DFT results

compound & space group & functional & remark & formation energy from the elements [eV per atom] & observed \\
\hline
MgHg$_{5}$SSe$_{5}$ & Cm & WC & doubtful: it includes the strain energy of another functional's geometry & -0.33 & - \\
GdSH & P6$_{3}$/mmc & DFT (PBEsol) & - & -1.65 & - \\
In$_{4}$GaPSb$_{4}$ & R3m & MS-B86bl & doubtful: it includes the strain energy of another functional's geometry & -0.06 & - \\
Ca$_{4}$PNBr$_{2}$ & P2/m & DFT (PBEsol) & - & -1.54 & - \\
Y$_{4}$Ge$_{2}$Br$_{3}$Cl & Cm & r2SCAN meta-GGA & doubtful: it includes the strain energy of another functional's geometry & -1.82 & - \\
CaAg$_{5}$Si & P4/mmm & SevenNet-l3i5 (machine-learned potential) & - & -0.02 & - \\
Cs$_{2}$AgTlF$_{6}$ & Fm-3m & r2SCAN meta-GGA & - & -2.32 & - \\
Ba$_{3}$Y & P-6m2 & r2SCAN meta-GGA & - & 0.21 & - \\
MgAs$_{2}$ & P2$_{1}$/m & MACE-MPA-0 (machine-learned potential) & - & -0.18 & - \\
ScGaAl2N4 & Pmm2 & r2SCAN+rVV10 & doubtful: it includes the strain energy of another functional's geometry & -1.45 & - \\
Sr$_{2}$Ge$_{4}$Te$_{5}$S & C2/m & optB88-vdW & - & -0.68 & - \\
AlB2-type zirconium boride & - & rev-vdW-DF2 & - & -1.05 & formation enthalpy -323 kJ/mol (298 K, oxygen bomb calorimetry) \\